DFT results

M06-HF predicts that Ga2Te2Se in Cc has a computed band gap of 6.87 eV. Experiment gives Ga2Te2Se (defect zincblende, vacancies without long-range order, F-43m) a band gap of 1.27 eV (optical transmission and reflectance).

HSEsol gives the (111) facet of EuPd3 intermetallic in Pm-3m, no. 221 (9.5-Å-thick slab) a computed band gap of 0.00 eV.